PBEsol run on FeNi2O4 in Fd-3m (remark: doubtful) finished: cell volume per atom = 9.2 Å^3/atom
r²SCAN+D4 run on sellaite (MgF2) finished: cell volume per atom = 10.8 Å^3/atom [expt.: volume 10.87 Å³/atom (diffraction)]
PBEsol run on Zn2SeTe in R3m finished: cell volume per atom = 25.1 Å^3/atom
AM05 run on Zn4S3O in Pm-3m finished: cell volume per atom = 14.3 Å^3/atom
PET-OMAD-S (machine-learned potential) run on D022 TiAl3 in I4/mmm finished: cell volume per atom = 15.6 Å^3/atom
MACE-MPA-0 (machine-learned potential) run on Cs3Rb3O2Br2 in Fmmm finished: cell volume per atom = 37.1 Å^3/atom
PBE run on Ta2O5 in Pmmn finished: cell volume per atom = 13.9 Å^3/atom [expt.: Ta2O5 (Pmmm): volume 12.73 Å³/atom (diffraction)]
PBE run on NaLi3TiSe4 in P-43m finished: cell volume per atom = 26.5 Å^3/atom
PBEsol run on HfTiSi2 in Pmc21 finished: cell volume per atom = 15.8 Å^3/atom
PBE run on Sc2GaAlO6 in R3 finished: cell volume per atom = 10.5 Å^3/atom
TPSS run on Mg2PBr in P-6m2 finished: cell volume per atom = 24.9 Å^3/atom
PBE run on CaF2 in Pnma finished: cell volume per atom = 13.1 Å^3/atom [expt.: CaF2 (Fm-3m): volume 13.59 Å³/atom (298 K, diffraction)]
PBEsol run on BeCd2Te3 in Imm2 finished: cell volume per atom = 29.6 Å^3/atom
PBEsol run on Li2HfF6 in P-31m finished: cell volume per atom = 10.9 Å^3/atom [expt.: volume 11.06 Å³/atom (293 K, diffraction)]
PBEsol run on Mg2ZnO3 in C2/m finished: cell volume per atom = 9.5 Å^3/atom
MACE-MPA-0 (machine-learned potential) run on NaBiS2 in I41/amd finished: cell volume per atom = 24.0 Å^3/atom